DFT results

WBaO3 [Pm-3m] | r2SCAN-L | volume 13.4 Å³ per atom
Y2IrIn [P4/mmm] | AM05 | volume 22.7 Å³ per atom
GaS [Fmm2] | HSE06+D3 | volume 22.1 Å³ per atom [measured: GaS (P63/mmc): volume 21.57 Å³/atom (diffraction)]
CoPdO2 delafossite, under an applied pressure of 7.5 GPa | LDA | volume 9.5 Å³ per atom
ZnMgSi [P-62m] | WC | volume 16.6 Å³ per atom
CuRhZrSc [F-43m], +2.25% (001) biaxial strain | r2SCAN | volume 17.5 Å³ per atom
PtCo2Ni [P4/mmm] | optB88-vdW | volume 12.2 Å³ per atom
Hf2ZrRh [P4/mmm], -1.6% uniaxial strain along [110] | PET-MAD-S 1.6 (machine-learned potential) | volume 19.8 Å³ per atom